[DFT-r2SCAN] Ba5Re3O15(NO3) [P63cm]: formation energy from the elements = -2.3 eV atom⁻¹
[DFT-r2SCAN] Pt4B [R-3m]: V/N = 14 Å³ per atom
[DFT-r2SCAN] RbTlF2 [Pmc21]: mean Bader charge on rubidium atoms = 0.88 e, mean Bader charge on thallium atoms = 0.80 e, mean Bader charge on fluorine atoms = -0.84 e
[DFT-r2SCAN] HfZr3In2C2 [P3m1]: elastic constant C11 = 271 GPa, elastic constant C12 = 66.0 GPa, elastic constant C13 = 62.8 GPa, elastic constant C33 = 240 GPa, elastic constant C44 = 81.9 GPa, elastic constant C14 = 0.7 GPa
[DFT-r2SCAN] TaW4Ge2Si8 [I4/mmm]: mean Bader charge on tantalum atoms = 0.97 e, mean Bader charge on tungsten atoms = 0.14 e, mean Bader charge on germanium atoms = -0.46 e, mean Bader charge on silicon atoms = -0.08 e
[DFT-r2SCAN] Mg11Pd4Pt9 [Cmmm]: distance between the nearest magnesium and palladium atoms = 2.66 angstrom, distance between the nearest palladium and platinum atoms = 2.67 angstrom, distance between the nearest magnesium and platinum atoms = 2.69 angstrom
[DFT-r2SCAN] Mg4PdSn [C2/c]: interband part of Im ε(ω) at a photon energy of 3 eV = 11, interband part of Im ε(ω) at a photon energy of 5 eV = 2.8
[r2SCAN+rVV10 shifted to the HSE06 gap] NaPb2LaSe4 [P2/m]: RI at 589 nm (vibration direction 38° from a) = 3.22, index of refraction for b-polarized light (589 nm) = 3.29, n (λ = 589 nm, E at 19° to c) = 3.38
[DFT-r2SCAN] Lu2Ir2O7 [Fd-3m]: m(Ir) = 0.50 μB; vs experiment: ordered moment = 0.45 μB (pyrochlore, for Ir, neutron powder diffraction)
[DFT-HSE06] K2W3O9(TeO3) [P21/c]: calculated band-gap energy = 3.8 eV
[r2SCAN+rVV10] C18H10Ca2CuO14 [P-1]: elastic constant C11 = 32.8 GPa, elastic constant C12 = 16.6 GPa, elastic constant C13 = 11.8 GPa, elastic constant C22 = 109 GPa, elastic constant C23 = 18.2 GPa, elastic constant C33 = 78.8 GPa
[DFT-HSE06] C13H18BrNO2 [P-1]: calculated band-gap energy = 3.8 eV
[DFT-r2SCAN] LiPaN2 [I41/amd]: zz component of the N electric-field-gradient tensor in its principal axis system = -2.56 ×10²¹ V/m², nitrogen electric field gradient (EFG) asymmetry parameter = 0.75, N NQCC (absolute value) = 1.27 MHz, highest-frequency N NQR line = 1.19 MHz
[DFT-r2SCAN] KCoTaSe3 [P21/m]: V/N = 23 Å³ per atom
[DFT-HSE06] C14H16CdN2O6 [P21/c]: calculated band-gap energy = 4.8 eV
[DFT-r2SCAN] Rh2GaAl8 [C2/m]: elastic constant C11 = 218 GPa, elastic constant C12 = 91.3 GPa, elastic constant C13 = 75.4 GPa, elastic constant C22 = 165 GPa, elastic constant C23 = 81.3 GPa, elastic constant C33 = 239 GPa
[DFT-r2SCAN] Cu2ZnSiTe2Se2 [Fmm2]: effective hole mass parallel to a = 0.18 m0, mh* (∥ c) = 0.72 m0, m*h,b = 5.6 m0
[DFT-r2SCAN] MgNi2Sn [Fm-3m]: R(450 nm) = 46 %, R(550 nm) = 40 %, R(633 nm) = 38 %, R(650 nm) = 38 %
[r2SCAN+rVV10] CsRbNa2I4 [P2/m]: formation energy from the elements = -1.6 eV atom⁻¹
[r2SCAN+rVV10] Pb2Bi2Te4S [P-3m1]: mean Bader charge on lead atoms = 0.90 e, mean Bader charge on bismuth atoms = 0.79 e, mean Bader charge on tellurium atoms = -0.58 e, mean Bader charge on sulfur atoms = -1.04 e
[DFT-HSE06] C4H12N2O8SeU [C2/m]: calculated band-gap energy = 4.4 eV
[r2SCAN+rVV10] C24H30Cl2N2O6 [P-1]: carbon 2p occupation number per atom = 2.7, centroid of the occupied C 2p PDOS (E_VBM = 0) = -4.17 eV, hydrogen 1s occupation number per atom = 0.7, centroid of the occupied H 1s PDOS (E_VBM = 0) = -4.84 eV, oxygen 2p occupation number per atom = 4.7, centroid of the occupied O 2p PDOS (E_VBM = 0) = -3.01 eV
[r2SCAN+rVV10] Na2Y(CO3)2(OH) [C2/c]: yttrium 4d occupation number per atom = 1.2, centroid of the occupied Y 4d PDOS (E_VBM = 0) = -3.51 eV, hydrogen 1s occupation number per atom = 0.3, centroid of the occupied H 1s PDOS (E_VBM = 0) = -5.27 eV, carbon 2p occupation number per atom = 1.4, centroid of the occupied C 2p PDOS (E_VBM = 0) = -5.96 eV
[DFT-r2SCAN] Ca2PaScP4 [P2/m]: distance between the nearest protactinium and phosphorus atoms = 2.72 angstrom, distance between the nearest scandium and phosphorus atoms = 2.72 angstrom, distance between the nearest calcium and phosphorus atoms = 2.93 angstrom